Computed values

| Crystal | Symmetry | System | Functional | Remark | ε(0) | experimental value |
|---|---|---|---|---|---|---|
| La4Se3O4 | Amm2, #38 | - | DFT (r2SCAN) | doubtful: the k-mesh, or the interpolation on it, may be too coarse | 26.8 | - |
| NaAg2ScCl6 | R-3 | - | DFT (r2SCAN) | - | 9.9 | - |
| tetragonal YOF | - | - | DFT-PBEsol | - | 14.7 | - |
| Li5PS | P4/mmm, #123 | - | SOGGA | - | 13.8 | - |
| AlNaAsH | P6_3mc, #186 | at a pressure of 3 GPa | DFT (r2SCAN) | - | 9.1 | - |
| NaAg2InCl6 (sodium silver indium chloride) | R3, #146 | biaxial ε_∥ = -4.5%, (0001) plane | r2SCAN+D3(BJ) | - | 7.2 | - |
| YGaF6 (yttrium gallium fluoride) | Fm-3m, #225 | biaxial ε_∥ = -2%, (001) plane | DFT (r2SCAN) | - | 5.9 | - |
| Zn5In2S8 | I-4m2 | - | DFT (r2SCAN) | - | 9.4 | - |
| KAg2YCl6 (potassium silver yttrium chloride) | R-3, #148 | - | DFT-PBEsol | - | 7.7 | - |
| Sb3AsO4F4 | P1, #1 | - | r2SCAN+D3(BJ) | doubtful: it relaxed to a cell whose proportions differ from the given one's by over 8% | 7.1 | - |
| Zn2ScGa3O8 (zinc scandium gallium oxide) | R-3m, #166 | in the Zn2AlGa3O8 lattice | DFT (r2SCAN) | - | 10.4 | - |
| CsBe4P3 (cesium beryllium phosphide) | P4/mmm, #123 | - | DFT-PBEsol | doubtful | 15.4 | - |
| matlockite-type BaFCl | P4/nmm | +2.4% shear strain between [001] and [110] | DFT (r2SCAN) | - | 8.3 | - |
| ZnBe2MgSeS3 | Cm, #8 | - | r2SCAN+D3(BJ)-ATM | - | 7.8 | - |
| ScGaN2 | P2/m | - | DFT (r2SCAN) | - | 119.9 | - |
| perovskite-type TaRbO3 | - | - | DFT (LDA) | - | 377.5 | static permittivity = 1500 (300 K, LCR meter) |
| PtRuTiHfSb2 | Cc, #9 | uniaxial strain ∥ [010]: +2.4%, transverse dimensions constant | DFT (r2SCAN) | doubtful | 26.1 | - |
| InGa5P6 (indium gallium phosphide) | P3m1, #156 | - | DFT-PBEsol | doubtful | 12.6 | - |
| SrSbBiO6 | P312 | +3% uniaxial strain along [11-20] | DFT-PBEsol | - | 11.0 | - |
| RbNa2YCl6 (rubidium sodium yttrium chloride) | R3, #146 | - | DFT-PBEsol | - | 6.1 | - |
| GeSe2 | I-42d, #122 | biaxial ε_∥ = +3%, (110) plane | DFT-PBEsol | - | 11.8 | - |
| MgAsPN4 | Cc | - | DFT-PBEsol | - | 9.9 | - |
| BeCd5Te6 (beryllium cadmium telluride) | R3, #146 | - | DFT-PBEsol | doubtful | 11.2 | - |
| RbCsSbF5 | Amm2, #38 | biaxial ε_∥ = -1.6%, (100) plane | DFT-PBEsol | - | 8.3 | - |